{"formula": "norrishite (Mn2LiKSi4O12)", "measured": "volume = 11.74 Å³/atom (diffraction)", "xc": "r2SCAN+U", "V/N [Å3/atom]": 11.8}